{"formula": "TlNbO3", "sg": "R3m, no. 160", "xc": "WC", "lowest optical phonon at the zone centre (negative if imaginary) [cm⁻¹]": 104.6}
{"formula": "BaPtGa", "sg": "P6_3/mmc, no. 194", "xc": "r²SCAN", "phonon-limited resistivity at 300 K [μΩ cm]": 42.4}
{"formula": "NbSO", "sg": "Pm, no. 6", "xc": "r2SCAN+D3(BJ)", "density [g/cm³]": 4.671, "mean distance to the nearest neighbour [Å]": 2.178, "lattice constant a [Å]": 5.289, "lattice constant b [Å]": 3.178, "lattice constant c [Å]": 5.963, "β of the conventional cell [°]": 90.67}
{"formula": "Hf4W", "sg": "I4/m, no. 87", "xc": "PET-OMat-S (machine-learned potential)", "volume [Å³ per atom]": 21.1}
{"formula": "ZrVGa", "sg": "I4/mmm, no. 139", "xc": "r²SCAN", "density [g/cm³]": 6.832, "mean distance to the nearest neighbour [Å]": 2.672, "lattice constant a [Å]": 3.727, "lattice constant c [Å]": 14.83, "mean distance from the Ga site to its 9 nearest neighbours [Å]": 2.716}
{"formula": "GaAuO3", "sg": "Cmmm, no. 65", "xc": "GGA-PBEsol", "hole mass (harmonic mean over directions) [m_e]": 2.042, "shear modulus (Hill average) [GPa]": 73.99, "Young's modulus (Hill average) [GPa]": 193.7, "highest zone-centre vibration of the computed cell [cm⁻¹]": 774.2, "Poisson's ratio (Hill average)": 0.309, "longitudinal speed of sound in a polycrystal [km/s]": 5.421}
{"formula": "GeS2", "sg": "I-42d", "case": "+1.5% biaxial strain in the (001) plane", "xc": "LDA", "remark": "doubtful: it relaxed to a cell whose proportions differ from the given one's by over 8%", "lowest optical phonon at the zone centre (negative if imaginary) [cm⁻¹]": 96.09}
{"formula": "MgP2O6", "sg": "P-31m, no. 162", "case": "fixed MgAs2O6 cell", "xc": "SevenNet-0 (machine-learned potential)", "lowest optical phonon at the zone centre (negative if imaginary) [cm⁻¹]": 162.5}
{"formula": "Heusler Co2FeSi", "case": "-3.6% uniaxial deformation along [001], cell otherwise fixed", "xc": "r2SCAN+SOC", "magnetic moment [μB per atom]": 1.48, "measured": "unstrained Co2FeSi (Heusler L2_1, Fm-3m): saturation moment per atom = 1.5 μB (low temperature magnetometry)"}
{"formula": "ZrNbV4", "sg": "F-43m, no. 216", "xc": "HSE12s", "calculated band gap [eV]": 0.00}
{"formula": "Ga2TeS4", "sg": "C2/m, no. 12", "xc": "rVV10", "lowest optical phonon at the zone centre (negative if imaginary) [cm⁻¹]": 45.68}
{"formula": "Mo2Si", "sg": "P-62m", "xc": "HSE06", "density of states within about 0.2 eV of the Fermi level [states/eV per atom]": 0.417}
{"formula": "CaMn2Sb2", "sg": "P2_1/m, no. 11", "xc": "optB86b-vdW", "density of states within about 0.2 eV of the Fermi level [states/eV per atom]": 0.761, "spin polarisation near the Fermi level [%]": -10.71, "largest spin moment on one atom [μB]": 2.452, "measured": "CaMn2Sb2 (trigonal CaAl2Si2-type, P-3m1): ordered moment = 2.8 μB (for Mn, neutron diffraction)"}
{"formula": "Mg2HfO4", "sg": "Pbam", "xc": "HSE06", "calculated smallest direct gap [eV]": 5.982}
{"formula": "MnRuPdAl", "sg": "F-43m, no. 216", "xc": "PET-OMat-S (machine-learned potential)", "remark": "not the ground state", "lowest optical phonon at the zone centre (negative if imaginary) [cm⁻¹]": 174.9}
{"formula": "Zr3Ti3Ga2P", "sg": "P-62m, no. 189", "xc": "GGA-PBEsol", "phonon-limited resistivity at 300 K [μΩ cm]": 42.7}
{"formula": "ordered Sc0.2Ga0.4Al0.4N", "sg": "R3m, no. 160", "case": "+1% equibiaxial strain in (0001), other strain components zero", "xc": "PET-OMat-S (machine-learned potential)", "lowest optical phonon at the zone centre (negative if imaginary) [cm⁻¹]": 76.09}
{"formula": "LuGaTe3", "sg": "Cmc2_1, no. 36", "case": "fixed ScGaTe3 cell", "xc": "DD-PBE0", "calculated smallest direct gap [eV]": 0.837}
{"formula": "TiTaZn4", "sg": "P4/mmm, no. 123", "xc": "MACE-MPA-0 (machine-learned potential)", "formation energy [eV per atom]": -0.10}
{"formula": "TiMnIrNi", "sg": "Pmmm, no. 47", "xc": "r2SCAN+rVV10", "remark": "not the ground state", "magnetic moment [μB per atom]": 0.95}
{"formula": "NbAl", "sg": "P4/nmm, no. 129", "xc": "PET-MAD-S 1.6 (machine-learned potential)", "volume [Å³ per atom]": 17.4}
{"formula": "AgIn2NiBi2", "sg": "F222", "xc": "r2SCAN+rVV10", "volume [Å³ per atom]": 22.2}
{"formula": "Cu3Au-type Pt3Sn", "case": "(001) plane strained biaxially by +2%", "xc": "MS0", "calculated band gap [eV]": 0.00}
{"formula": "K3H2F", "sg": "Immm, no. 71", "xc": "HSE06", "bulk modulus [GPa]": 19}